Crystal; Symmetry; Case; Method; Remark; Result; measured
Sn3Zn2HgP6; P-4m2; +3% biaxial strain in the (001) plane; PET-OMat-S (machine-learned potential); -; "energy relative to the unstrained structure 11.64 meV per atom; mean in-plane normal stress in the tension-positive convention 2.509 GPa"; -
LuY2LaO6; Pm; +4.5% shear strain between [001] and [010]; HSE06@PBE; -; calculated E_g^dir 5.940 eV; -
CoMnPI; P3m1; -; GGA-PBE; -; volume per atom 19.3 Å^3/atom; -
rutile hafnia; P42/mnm; -; r²SCAN; without LO-TO splitting; maximum zone-center phonon frequency (no LO-TO splitting) 813 cm-1; HfO2 (P21/c): highest zone-centre phonon 773 cm⁻¹ (Raman scattering)
GaAlP2; R3m; +3% uniaxial strain along [1-100]; GFN1-xTB (tight binding); -; volume per atom 22.2 Å^3/atom; -
InScN2; R-3m; -1.6% biaxial strain in the (0001) plane; GGA-PBEsol; -; ε_s 38.2; -
InAlCu2Te4; I-4; -; r²SCAN; -; average electron effective mass 0.11 m0; -
Re3Mn3In2C2; P-4m2; -3% biaxial strain in the (001) plane; GGA-PBEsol; not the ground state; "lattice parameter a 3.910 Å; cell parameter along the c axis 8.141 Å; ρ 13.04 g/cc; ⟨d_NN⟩ 2.134 Å; shortest Re–neighbor distance in the first coordination shell 1.957 Å; longest Re bond length in the first coordination shell 2.107 Å"; -
MoTaS4; P-6m2; -; PBE+D3(BJ); -; "lattice parameter a 3.228 Å; cell parameter along the c axis 11.99 Å; ρ 6.218 g/cc; ⟨d_NN⟩ 2.434 Å; shortest Ta–neighbor distance in the first coordination shell 2.452 Å; longest Ta bond length in the first coordination shell 2.452 Å"; -
Ga3Au3Hf2; Amm2; -; GGA-PBE; doubtful: it includes the strain energy of another functional's geometry; E_form -0.36 eV per atom; -
InY3C; Pm-3m; -; optB88-vdW; -; calculated E_gap 0.00 eV; -
CuThKS3; Cmcm; -; GGA-PBEsol; -; average electron effective mass 0.96 m0; -
Al2YLaO6; P4/mmm; at 1.5 GPa; r²SCAN; -; "lattice parameter a 3.725 Å; cell parameter along the c axis 7.449 Å; ρ 6.069 g/cc; ⟨d_NN⟩ 2.005 Å"; -
CSiO4; F-43m; -; SevenNet-l3i5 (machine-learned potential); without LO-TO splitting; maximum zone-center phonon frequency (no LO-TO splitting) 1294 cm-1; -
L12 AgPt3; Pm-3m; +1.5% biaxial strain in the (110) plane; EAM (force field); -; volume per atom 15.3 Å^3/atom; unstrained AgPt3 (Pm-3m): volume 14.83 Å³/atom (diffraction)
AlNi6Ru; P4/mmm; +0.8% uniaxial strain along [110]; GGA-PBE; -; "lattice parameter a 5.075 Å; cell parameter along the c axis 3.602 Å; ρ 8.596 g/cc; ⟨d_NN⟩ 2.534 Å; shortest Ni–neighbor distance in the first coordination shell 2.533 Å; longest Ni bond length in the first coordination shell 2.554 Å"; -
In2CuCo; P-6m2; at 3 GPa; GGA-PBEsol; -; total magnetic moment per atom 0.18 μ_B/atom; -
GaMn3; Pm-3n; -; GGA-PBE; -; total magnetic moment per atom 0.23 μ_B/atom; GaMn3 (tetragonal D0_22, I4/mmm): saturation moment per atom 0.25 μB (approximate value)
Sn6Cu3AuCo2; P312; -; GGA-PBEsol; -; volume per atom 18.3 Å^3/atom; -
Al4Sb3As; Amm2; +1.6% biaxial strain in the (001) plane, other dimensions held; GGA-PBE; -; calculated E_g^dir 0.304 eV; -
Sc2AgAl; F-43m; -; GGA-PBE; -; "ρ 4.696 g/cc; ⟨d_NN⟩ 2.955 Å; lattice parameter a 6.825 Å; average distance from the Sc site to its 8 nearest neighbors 2.955 Å"; -
T2-Ta5B2Si; -; -; PET-OMat-S (machine-learned potential); without LO-TO splitting; maximum zone-center phonon frequency (no LO-TO splitting) 577 cm-1; -
CuSc2S3Se; P-6m2; +0.75% uniaxial strain along [11-20]; LDA; -; "near-Fermi-level density of states (DOS, window half-width ≈ 0.2 eV) 0.344 states/eV per atom; near-E_F spin polarization -36.63 %; maximum spin magnetic moment on a single atom 0.251 μB; tension-positive uniaxial stress 0.701 GPa"; -
Cr3WO8; Cmmm; +1.6% biaxial strain in the (001) plane; GGA-PBEsol; -; "lattice parameter a 6.433 Å; unit-cell edge length b 6.572 Å; cell parameter along the c axis 5.783 Å; ρ 6.354 g/cc; ⟨d_NN⟩ 1.920 Å; shortest Cr–neighbor distance in the first coordination shell 1.899 Å"; -